crystal  space group  case  functional  calculated band gap E_g [eV]  experiment
SnAl2HfO6  P4/mmm  at 4 GPa  GGA-PBE  1.7  -
rock-salt CdS  Fm-3m  -  HSE  0.8  CdS (wurtzite, P63mc): band gap 2.5 eV (bulk)
ordered MoS1.5Se0.5  P3m1  at a pressure of 1.5 GPa  LDA  0.7  MoS1.5Se0.5 (alloy, P63/mmc): optical gap 1.79 eV (1 layer, photoluminescence)
Ir2Pd  I4/mmm  -1.6% biaxial strain in the (001) plane  PBE+SOC  0.0  -